At the TPSS level, GaB3As4 in P-43m shows an atomic volume of 16.1 Å3/atom.
At the DFT (PBEsol) level, Al3Mo2 in I4/mmm shows an atomic volume of 15.1 Å3/atom.
At the DFT (PBEsol) level, Al2AsSb in P-4m2 shows an atomic volume of 25.9 Å3/atom.
According to DFT (PBEsol), AlB2-type magnesium diboride in P6/mmm (-2.4% biaxial strain in the (11-20) plane) has an atomic volume of 9.1 Å3/atom. In experiments on unstrained MgB2 (P6/mmm), the volume is 9.68 Å³/atom (diffraction).
According to DFT (PBEsol), wurtzite silicon carbide has an atomic volume of 10.3 Å3/atom. In experiments on SiC (P63mc), the volume is 10.34 Å³/atom (diffraction).
According to DFT (PBEsol), Ruddlesden-Popper strontium orthotitanate has an atomic volume of 13.5 Å3/atom. Measurements on Sr2TiO4 (I4/mmm) find a volume of 13.58 Å³/atom (diffraction).
According to DFT (PBE), Cu (copper) in Fm-3m has an atomic volume of 12.0 Å3/atom. Experiment gives it a volume of 11.81 Å³/atom (diffraction).
At the MACE-MPA-0 (machine-learned potential) level, Li2ZrN2 (lithium zirconium nitride) in P-3m1 (+1.6% biaxial strain in the (0001) plane) shows an atomic volume of 10.6 Å3/atom.
According to DFT (PBE), IrLaSi3 in I4mm (+2% biaxial strain in the (001) plane) has an atomic volume of 18.7 Å3/atom. In the lab, unstrained IrLaSi3 (I4mm) shows a volume of 17.99 Å³/atom (diffraction).
At the PET-OMAD-S (machine-learned potential) level, GaAlSb2 in P-4m2 shows an atomic volume of 28.8 Å3/atom.
At the DFT (PBEsol) level, cubic BaF2 in Fm-3m shows an atomic volume of 19.2 Å3/atom. Experiment gives it a volume of 19.86 Å³/atom (diffraction).
According to DFT (PBEsol), In2Au in Fm-3m (+1% biaxial strain in the (111) plane) has an atomic volume of 23.6 Å3/atom. In experiments on unstrained In2Au (Fm-3m), the volume is 22.91 Å³/atom (diffraction).